compound  symmetry  system  expt.  theory  V/N [Å3/atom]
triclinic TlCuMg17Cd5S24  #1  -  -  r2SCANh  23.1
trigonal TaHS2  #156  -  -  r2SCAN+rVV10  15.1
NiCoO2  C2/m  -  -  r2SCAN  9.6
monoclinic CaMoS4  #12  -  -  vdW-DF3-opt2  26.1
YNi4In  P63mc  -  -  r2SCAN  14.3
ThMg7B16  P6/mmm  -  -  r2SCAN  10.3
Sn7OsSi16O48  P2  -  -  r2SCAN  12.1
rhombohedral Ni3Ga3Ge  #166  -  -  r2SCAN  13.3
tetragonal Cu4TiS4  #121  -  -  HSE06  17.7
tetragonal KTaAs2  #119  no spin  -  r2SCAN+rVV10  27.4
monoclinic Hf3Ti3C2N3  #8  -  -  PBEsol  11.7
kyawthuite (BiSbO4)  -  -  volume 12.86 Å³/atom (293 K, diffraction)  r2SCAN  13.2
rhombohedral MgTiSi2Te6  #146  -  -  r2SCAN  31.0
tetragonal Cu2CdTiS4  #111  -  -  r2SCAN  21.1
hexagonal Hf3Nb4N8  #194  -  -  r2SCAN  11.4
triclinic ordered Ge0.75Si1.25B5  #1  -  -  r2SCAN  10.7
tetragonal LaYO2  #99  -  -  r2SCAN  23.7
trigonal Pd3Ga2Sn4  #164  -  -  r2SCAN  20.9
Ba4ZrS6  R-3c  -  -  r2SCAN  28.9
Be3Al2C3  Cm  -  -  r2SCAN  8.9
trigonal BaZnO2  #152  -  volume 17.00 Å³/atom (diffraction)  r2SCAN  16.8
tetragonal PrUP2  #123  -  -  r2SCAN  25.0
hexagonal ordered Mg0.25Cd0.75I2  #186  -  -  HSE06+D3  33.7
orthorhombic SrMg2AlN3  #58  -  -  r2SCAN  13.2